First-principles data

SiBr2Cl2 (space group C2/c) by rev-vdW-DF2 => cell volume per atom 30.9 Å3/atom
Bi4As2Se3 (space group P-3m1) by optB86b-vdW => exfoliation energy (E_exf) 23.4 meV Å⁻², monolayer ionization potential 5.70 eV, areal magnetization of an isolated monolayer 0 μB per nm², computed difference between the minimum direct gap and the fundamental band gap of the freestanding monolayer 0.31 eV, computed bandgap difference ΔE_g (isolated layer minus bulk crystal) 0.361 eV
monoclinic EuHfF7 (space group #4) by DFT-HSE06 => computed smallest valence-to-conduction band separation at the same k-point 5.21 eV
tetragonal Na3PS4 (space group P-421c) by DFT-HSE06 => computed smallest valence-to-conduction band separation at the same k-point 3.33 eV; vs experimental value: band gap 4.05 eV (powder, UV-vis diffuse reflectance)
rhombohedral Al2Zr5N3(01-15) (space group #166) by DFT-r2SCAN => γ_surf 1.70 J/m²
orthorhombic TaMoB2 (space group #38) by DFT-r2SCAN => G 210 GPa, modulus of elasticity 514 GPa
tetragonal Zn5Al2S8 (space group #119) by DFT-r2SCAN => cell volume per atom 20.1 Å3/atom
trigonal Ge3Te2Se (space group #164) by r2SCAN+rVV10 => G 49 GPa, modulus of elasticity 114 GPa
orthorhombic TiAlSi (space group #63) by PBEsol+DMFT at 600 K with a fixed double counting => magnetic-ion PDOS normalized to the total DOS at the poorer DMFT gap edge (0 when the gap is absent or determined by a wide band) 0.00 %
orthorhombic MgB12C2 by diffusion Monte Carlo on cohesion (with LDA's fixed nodes) => cohesive energy E_coh from diffusion quantum Monte Carlo 6.13 eV atom⁻¹
orthorhombic Ca2(CO3)F2 (space group #60) by DFT-r2SCAN => computed E_g 6.01 eV
rhombohedral Pt3Te2 (space group #155) by r2SCAN+rVV10 => G 39 GPa, modulus of elasticity 106 GPa
orthorhombic Ba2AlSbS5 (space group #62) by r2SCAN+rVV10 => formation energy per atom -1.66 eV atom⁻¹
rhombohedral BaSrNI(0001) (space group #166) by r2SCAN+rVV10 => γ_surf 0.54 J/m²
tetragonal SrV4O9 (space group #85) by DFT-HSE06 => computed smallest valence-to-conduction band separation at the same k-point 3.99 eV
tetragonal chromium niobate (space group #109) by r2SCAN+U => cell volume per atom 10.9 Å3/atom
perovskite DyVO3 by r2SCAN+U => compression modulus 202 GPa
gillardite (Cu3Ni(OH)6Cl2) by r2SCAN+U+rVV10 => cell volume per atom 10.3 Å3/atom
orthorhombic Hf3AlC (space group #63) by DFT-r2SCAN => compression modulus 151 GPa
Mn3(AsO4)2 (space group P21/c), (100) surface by r2SCAN+U => γ_surf 0.50 J/m²
Mg2Ge2As3P (space group C2), (11-1) surface by DFT-r2SCAN => γ_surf 0.70 J/m²
hexagonal K2HfO3 (space group #193) by DFT-r2SCAN => density 5.58 g/cc, energy above the convex hull of competing phases -25 meV atom⁻¹, cohesive energy (E_coh) 5.49 eV atom⁻¹
MgZn2Te3 (space group Cc) by G0W0@r2SCAN => computed E_g,dir − E_g (G0W0, no excitonic effects) 0.00 eV
tetragonal Ta2CrB2(201) (space group #127), NM calculation by DFT-r2SCAN => work function 4.59 eV